GGA-PBEsol predicts that In5GaN6 in #157 has a B0 of 143 GPa.

GGA-PBEsol gives 2H-aluminum nitride a B0 of 202 GPa. Experiment gives it a bulk modulus of 210 GPa (wurtzite, 300 K).

MACE-MPA-0+D3(BJ) (machine-learned potential) predicts that LaYAl2O6 in #44 has a B0 of 193 GPa.

PET-OMAD-S (machine-learned potential) gives Sr2Hg4CdSn in #166 a B0 of 41 GPa.

GGA-PBE gives L10 AuNi a B0 of 160 GPa.

SevenNet-0 (machine-learned potential) gives Cd6SeS2Te3 in #157 a B0 of 38 GPa.

PET-OMat-S (machine-learned potential) gives Zr4BNS2 in #164 a B0 of 152 GPa.

WC predicts that fcc ruthenium has a B0 of 333 GPa. In experiments on Ru (P63/mmc), the bulk modulus is 314 GPa (single crystal, 295 K).

GFN1-xTB (tight binding) predicts that zincblende SiGe (at 4 GPa) has a B0 of 99 GPa.

PET-OMat-S (machine-learned potential) gives FeCoSi4 in R-3m a B0 of 131 GPa.

MACE-MPA-0 (machine-learned potential) gives PdNiGe in P3m1 a B0 of 126 GPa.

GGA-PBE gives GeTiO4 in #216 a B0 of 97 GPa.

EAM (force field) predicts that TaCu in P4/nmm (remark: doubtful: it relaxed to a cell whose proportions differ from the given one's by over 8%) has a B0 of 112 GPa.

GGA-PBE predicts that wurtzite GaSb in P63mc has a B0 of 45 GPa. Experimentally, GaSb (4-coordinated, F-43m) has a bulk modulus of 56.1 GPa.

PET-OMAD-S (machine-learned potential) gives Al5InAsSb5 in Cm a B0 of 51 GPa.

MACE-MPA-0 (machine-learned potential) gives Sb4P3Cl3 in #8 a B0 of 9 GPa.

PET-OMAD-S (machine-learned potential) gives wurtzite indium phosphide a B0 of 64 GPa. In the lab, InP (F-43m) shows a bulk modulus of 72.5 GPa.

SevenNet-l3i5+D3(BJ) (machine-learned potential) gives MgCdSe2 in #122 a B0 of 48 GPa.

DFT-LDA predicts that palladium in #225 has a B0 of 226 GPa. Experimentally, Pd (Fm-3m) has a bulk modulus of 187 GPa (fcc).

PET-OMat-S (machine-learned potential) predicts that WRuN2 in #194 has a B0 of 284 GPa.

EAM (force field) gives CoPt2Cu2 in #160 a B0 of 177 GPa.

GGA-PBEsol predicts that RuRhAl2 in #225 has a B0 of 219 GPa.

MACE-MPA-0 (machine-learned potential) predicts that Hf2GeSiO8 in #35 has a B0 of 208 GPa.

SevenNet-l3i5+D3(BJ) (machine-learned potential) predicts that Mg2SbI in #160 has a B0 of 29 GPa.